Computed values

crystal; space group; system; theory; remark; result; experiment
Pb2ZrTiO6 (PZT 50/50); Pmm2; -; r2SCAN+rVV10; doubtful: it includes the strain energy of another functional's geometry; E_form -2.72 eV per atom; -
GePb6C7; R3m; -; optB88-vdW; -; mean atomic volume 18.8 Å3/atom; -
Ge2STe; P4/mmm; -; LAK; -; calculated band gap 0.00 eV; -
Pt3CoSi8; Cmmm; +1.5% uniaxial strain along [001]; DFT (PBE); -; mean atomic volume 15.5 Å3/atom; -
K2WCl6 (potassium hexachlorotungstate(IV)); Fm-3m; -; SevenNet-l3i5 (machine-learned potential); -; mean atomic volume 28.4 Å3/atom; -
TaNbSe5; P2/m; -; DFT-LDA; -; density of states N(E) averaged over approximately EF ± 0.4 eV 0.613 states/eV per atom; -
L10 IrTa; -; -; DFT (PBE); -; E_form -0.59 eV per atom; -
alpha-tungsten; -; -; DFT (PBEsol); -; "Poisson's ratio (Hill) 0.296; aggregate compressional wave velocity VP 5.217 km/s; shear sound speed (polycrystalline) 2.808 km/s; elastic-constant Debye temperature TD 372.4 K"; Poisson's ratio 0.28 (polycrystal, 295 K), longitudinal speed of sound 5.22 km/s (ultrasonic), transverse speed of sound 2.89 km/s (polycrystal, 295 K), Debye temperature 400 K (calorimetric, low-temperature limit)